HSE06@PBE predicts that tetragonal ordered In0.5Ga0.5N [No. 115] has a calculated bandgap energy of 1.35 eV. Experimentally, In0.5Ga0.5N (alloy, wurtzite, P63mc) has a band gap of 1.75 eV (film, 295 K, optical absorption).
GGA-PBE predicts that Ta2O5 [Cm] (+4.5% uniaxial strain along [001]) has a harmonic mean of the directional hole effective masses of 2.486 m0, an E_strain of 21.22 meV per atom and a uniaxial stress σ (positive in tension) of 10.95 GPa.
Tersoff (force field) gives 33R-SiC (-1% uniaxial strain parallel to [1-100]) an E_strain of 1.459 meV per atom and a uniaxial stress σ (positive in tension) of -4.519 GPa.
GGA-PBEsol predicts that orthorhombic Ag6GaBi [No. 25] (-0.75% biaxial strain parallel to (001)) (remark: doubtful) has an E_strain of 0.660 meV per atom.